{"formula": "Al2Ga2P3As", "sg": "Amm2", "xc": "r²SCAN", "remark": "doubtful: it includes the strain energy of another functional's geometry", "enthalpy of mixing ΔH_mix from the Amm2 end members Ga4P3As and Al4P3As [meV atom⁻¹]": 3.666}
{"formula": "MgCrO4", "sg": "Cmcm", "case": "Nb substituting for Cr, 16.7% Nb", "xc": "PBEsol", "lattice constant a [Å]": 5.523, "lattice parameter b [Å]": 8.396, "c-axis length [Å]": 6.371, "average distance from the dopant site to its 4 nearest neighbors [Å]": 1.841, "relative change in volume per atom [%]": 1.840}
{"formula": "Zn2SSe", "sg": "P-4m2, tetragonal", "case": "Al-on-Zn substitution (next to 4 S), 1-in-16 replacement", "xc": "vdW-DF2", "remark": "doubtful: it includes the strain energy of another functional's geometry", "substitution energy E_sub [eV]": 0.22}
{"formula": "β-Ga2O3", "sg": "C2/m", "case": "(110) surface, 12.0 Å film", "xc": "PBEsol", "remark": "doubtful: the cells may differ in a second way, such as a distortion that only some of them made, so their differences needn't come from the stated change", "CBM depth below vacuum [eV]": 5.11, "observed": "Ga2O3 (C2/m): electron affinity 4 eV"}
{"formula": "PdPt3Se8", "sg": "R-3, rhombohedral", "xc": "r²SCAN", "density of states N(E) averaged over approximately EF ± 0.4 eV [states/eV per atom]": 0.591}
{"formula": "Al2AsSb", "sg": "P1, triclinic", "case": "neutral missing Sb atom (site 3 of 3), 24 atoms per supercell", "xc": "RPBE+D3", "remark": "doubtful", "total spin magnetic moment of the cell [Bohr magnetons]": 0.352, "largest atomic spin magnetic moment [Bohr magnetons]": 0.037}
{"formula": "AlCu", "case": "(100) film, about 9 Å thick, with Ti for the outermost Al", "xc": "PBE", "density of states N(E) averaged over approximately EF ± 0.2 eV [states/eV per atom]": 0.523}
{"formula": "Sb8Se5STe6", "sg": "P1, triclinic", "case": "freestanding sheet, 1L nanosheet", "xc": "PBE+D3(BJ)", "calculated bandgap energy [eV]": 0.79}
{"formula": "AlNbCo6", "sg": "P4/mmm, tetragonal", "case": "neutral missing Al atom, 32 atoms per supercell, pure elements as reference", "xc": "SevenNet-l3i5 (machine-learned potential)", "formation energy [eV]": 2.51}
{"formula": "La5Bi3", "sg": "P63/mcm, hexagonal", "case": "neutral La self-interstitial, La-rich case, periodic cell with 32 atoms", "xc": "PBE", "formation energy [eV]": 1.67}
{"formula": "Y2ScInN4", "sg": "R3m, rhombohedral", "case": "(11-20) surface, 8.4 Å thick film", "xc": "PBEsol", "surface energy [J/m²]": 2.23}
{"formula": "CGeSi4", "sg": "Imm2, orthorhombic", "case": "(010) surface, 3.6 Å thick film", "xc": "PBEsol", "surface energy [J/m²]": 0.99}
{"formula": "Ga3AlAs4", "sg": "P3m1, trigonal", "case": "(11-20) surface, 4.0 Å thick film", "xc": "HSE06+D3(BJ)", "ionization potential (IP) [eV]": 6.00}
{"formula": "HfSiO4", "sg": "Cmmm", "case": "(010) surface, 13.0 Å film", "xc": "SCAN", "calculated bandgap energy [eV]": 1.95, "observed": "bulk HfSiO4 (amorphous): band gap 6.0 eV"}
{"formula": "Heusler FeCo2Ge", "sg": "Fm-3m, cubic", "case": "neutral missing Fe atom, 32 atoms per supercell, pure elements as reference", "xc": "PET-OMat-S (machine-learned potential)", "formation energy [eV]": 0.55}
{"formula": "CdZn2S3", "sg": "I-4m2, tetragonal", "case": "(100) surface, 7.9 Å thick film", "xc": "GLLB-SC", "calculated bandgap energy [eV]": 3.53}
{"formula": "SnGe2C3", "sg": "Cc", "case": "B substituting for C (site 2 of 3), 1 in 18", "xc": "PBE", "remark": "doubtful: it includes the strain energy of another functional's geometry", "substitution energy E_sub [eV]": 0.53}
{"formula": "Ge2BiSbTe5", "sg": "Cm, monoclinic", "xc": "PET-OMat-S (machine-learned potential)", "lowest optical-branch frequency at the BZ center (negative for an imaginary mode) [cm^-1]": -68.77}
{"formula": "Al7GaTe2Se2S4", "case": "freestanding sheet", "xc": "PBEsol", "remark": "doubtful: it includes the strain energy of another functional's geometry", "ΔEf [eV per atom]": -0.64}
{"formula": "Na4Bi3SbSe8", "sg": "R-3m, rhombohedral", "xc": "PBE", "volume [Å3/atom]": 27.2}
{"formula": "CoNiCu", "sg": "Imm2, orthorhombic", "xc": "r²SCAN", "density of states N(E) averaged over approximately EF ± 0.2 eV [states/eV per atom]": 1.008, "average band velocity magnitude at EF [10⁵ m/s]": 2.782, "DOS spin polarization near EF [%]": -70.79, "largest atomic spin magnetic moment [Bohr magnetons]": 2.003}
{"formula": "inverse perovskite LiSrH3", "sg": "Pm-3m", "case": "neutral H vacancy, 40-atom cell", "xc": "PBEsol", "total spin magnetic moment of the cell [Bohr magnetons]": 1, "largest atomic spin magnetic moment [Bohr magnetons]": 0.030}
{"formula": "rhombohedral BiFeO3", "sg": "R3c, rhombohedral", "xc": "PBEsol+U", "calculated largest energy gap near the Fermi level [eV]": 2.201, "calculated HOMO-LUMO gap [eV]": 2.201}
{"formula": "galena (PbS)", "case": "(001) surface, 8.9 Å thick film", "xc": "LAK", "ionization potential (IP) [eV]": 4.65, "observed": "PbS (Fm-3m): ionisation energy 5 eV (photoemission threshold)"}
{"formula": "alpha-CsSnBr3", "xc": "PET-OMat-S (machine-learned potential)", "ΔEf [eV per atom]": -1.37}
{"formula": "Al2NP", "sg": "R3m, rhombohedral", "case": "neutral H interstitial defect, 28 atoms per supercell, pure elements as reference", "xc": "LDA", "remark": "doubtful: it includes the strain energy of another functional's geometry", "formation energy [eV]": 0.47}
{"formula": "SiSn", "sg": "P63mc, hexagonal", "case": "(11-20) surface, hydrogen-terminated film, 4.2 Å thick", "xc": "PBEsol", "calculated bandgap energy [eV]": 2.64}
{"formula": "WZ AlAs", "case": "(11-20) surface, 8.0 Å thick film", "xc": "r²SCAN", "calculated bandgap energy [eV]": 1.99, "observed": "bulk AlAs (F-43m): band gap 2.16 eV (298 K)"}
{"formula": "In3AlAs2Sb2", "sg": "Cm", "xc": "PBE", "lattice constant a [Å]": 7.701, "lattice parameter b [Å]": 4.456, "c-axis length [Å]": 14.75, "ρ [g/cm³]": 5.099, "average nearest-neighbor distance [Å]": 2.664, "average distance from Al to its 4 nearest neighbors [Å]": 2.654}
{"formula": "Mn3Ir", "sg": "P63/mmc", "case": "Mo substituting for Mn, 8.33% Mo", "xc": "PBE", "remark": "doubtful: the cells may be in different spin or electronic states, so their differences needn't come from the stated change", "total spin magnetic moment of the cell [Bohr magnetons]": 1.199}
{"formula": "TaNbS2F4", "sg": "P4/mmm, tetragonal", "case": "neutral antisite Nb on the Ta sublattice, 32 atoms per supercell, pure elements as reference", "xc": "PET-OMAD-S (machine-learned potential)", "formation energy [eV]": -0.07}
{"formula": "TlPbI3", "sg": "Cmcm", "xc": "r²SCAN", "lattice constant a [Å]": 4.662, "lattice parameter b [Å]": 15.23, "c-axis length [Å]": 11.90, "observed": "a = 4.625, b = 14.885, c = 11.857 Å (diffraction, on the paper's own axes)"}